Simulation summary

DFT-r2SCAN run on Y2CdO4 in Fd-3m finished: volume = 15.4 Å³/atom
r²SCAN+rVV10 run on CsMgPt5Bi2 in P4/mmm finished: volume = 22.8 Å³/atom
DFT-r2SCAN run on RhSiP in Pmn21 finished: volume = 15.0 Å³/atom
r²SCAN+rVV10 run on RbCdBr3 (rubidium cadmium tribromide) in Pnma finished: volume = 30.7 Å³/atom
DFT-r2SCAN run on LiScGeO4 in Pnma finished: volume = 11.3 Å³/atom
DFT-r2SCAN run on CeRu2C2 in Fddd finished: volume = 13.8 Å³/atom
r²SCAN+rVV10 run on ThClF3 in Pnma finished: volume = 16.2 Å³/atom
DFT-r2SCAN run on ReMn3Os2 in P4/mmm finished: volume = 13.5 Å³/atom
r²SCAN+rVV10 run on Na3TbICl5 in P3c1 finished: volume = 27.0 Å³/atom
DFT-PBE run on ThAu2Pb in Fm-3m finished: volume = 24.2 Å³/atom
DFT-r2SCAN run on NpOTe in P4/nmm finished: volume = 22.9 Å³/atom
r²SCAN+rVV10 run on Na2Ca2Eu in P-3m1 finished: volume = 41.0 Å³/atom
DFT-r2SCAN run on Tc3As7 in Im-3m finished: volume = 16.8 Å³/atom
DFT-r2SCAN run on Ca2PbZr3N4 in R-3m finished: volume = 15.4 Å³/atom
vdW-DF3-opt2 run on NeArAs4O6 in Cm finished: volume = 19.2 Å³/atom
DFT-r2SCAN run on Rh5Ir3AuBe in P4mm finished: volume = 13.6 Å³/atom
r²SCAN+rVV10 run on Ba2Sb in P6_3/mmc finished: volume = 38.7 Å³/atom
DFT-r2SCAN run on Ba2ZnAsN in P21/m finished: volume = 26.2 Å³/atom
DFT-r2SCAN run on BaSrHf2O6 in I-42m finished: volume = 14.1 Å³/atom
HSE06+D3 run on TiBrCl in P-3m1 finished: volume = 21.9 Å³/atom
DFT-r2SCAN run on beta-BaCu4S3 finished: volume = 17.3 Å³/atom; vs experiment: volume 18.24 Å³/atom (diffraction)
DFT-PBE run on Th3Sn2 in P4/mbm finished: volume = 30.6 Å³/atom
DFT-r2SCAN run on GdPd3P in P4/nmm finished: volume = 17.5 Å³/atom
vdW-DF-cx run on Cs2SbBr6 in Fm-3m finished: volume = 34.8 Å³/atom
r²SCAN+D4 run on ZrOF in P21/c finished: volume = 13.6 Å³/atom
DFT-r2SCAN run on BaSc2Cu7 in R-3m finished: volume = 19.2 Å³/atom
r²SCAN+rVV10 run on Ba2Zn in I4/mmm finished: volume = 42.4 Å³/atom
DFT-r2SCAN run on LaRhZn in Pnma finished: volume = 20.5 Å³/atom
DFT-r2SCAN run on Co4Zn3Ge3 in I4/mmm finished: volume = 12.8 Å³/atom
DFT-r2SCAN run on ThSn3N in P4/nmm, non-spin-polarized finished: volume = 25.9 Å³/atom
r²SCAN+rVV10 run on Ir2InP2 in I4/mmm finished: volume = 19.5 Å³/atom
r²SCAN+rVV10 run on BaNdAgS3 in Cmcm finished: volume = 25.2 Å³/atom